{"compound": "Br3ClGe4O4Zn2", "space_group": "P1", "system": "at a pressure of 8 GPa", "method": "TPSS", "computed smallest direct gap [eV]": 2.054}
{"compound": "Cr3Al2Ga2", "space_group": "Cmmm", "method": "PBEsol+DMFT", "largest lasting moment of a d shell in the paramagnet [μB]": 2.557, "largest instantaneous moment of a d shell [μB]": 3.069}
{"compound": "FeIr4Ni4", "space_group": "I4/mmm", "method": "PET-OMat-S (machine-learned potential)", "lowest optical phonon at the zone centre (negative if imaginary) [cm⁻¹]": 111.3}
{"compound": "cubic N4Si3", "system": "-1.5% biaxial strain parallel to (111)", "measured": "unstrained N4Si3 (cubic spinel, Fd-3m): band gap = 4.8 eV (powder, soft X-ray absorption and emission spectroscopy)", "method": "DFT-HSE06", "computed band gap [eV]": 4.77}
{"compound": "MoRh", "space_group": "Amm2", "measured": "MoRh (phase not stated): band gap = 0 eV (a metal, no gap)", "method": "DFT-PBEsol", "computed band gap [eV]": 0.00}
{"compound": "Cu2MoSe4", "space_group": "I-42m", "method": "rev-vdW-DF2", "energy of formation [eV per atom]": -0.31}
{"compound": "AlCo5Cu", "space_group": "I4mm", "method": "DFT-PBEsol", "density of states within about 0.2 eV of the Fermi level [states/eV per atom]": 1.095, "spin polarisation near the Fermi level [%]": -61.25, "largest spin moment on one atom [μB]": 1.685}
{"compound": "Hf3SSeTe4", "space_group": "P3m1", "system": "at a pressure of 2 GPa", "method": "r2SCAN+D3(BJ)", "change in volume [%]": -5.798}
{"compound": "La2N2S2Ti", "space_group": "I4/mmm", "method": "SCAN+rVV10", "energy of formation [eV per atom]": -2.24}
{"compound": "At2ClY", "space_group": "R3m", "system": "cell parameters taken from LaClAt2", "method": "rev-vdW-DF2", "hole mass (harmonic mean over directions) [m_e]": 0.499}
{"compound": "CaGaGeLa", "space_group": "Amm2", "method": "PET-OMat-S (machine-learned potential)", "shear modulus (Hill average) [GPa]": 28.90, "Young's modulus (Hill average) [GPa]": 72.59, "Poisson's ratio (Hill average)": 0.256, "longitudinal speed of sound in a polycrystal [km/s]": 4.206, "transverse speed of sound in a polycrystal [km/s]": 2.409, "elastic Debye temperature [K]": 266.3}
{"compound": "C6H2F4", "space_group": "P21/c", "method": "rVV10", "computed smallest direct gap [eV]": 4.025}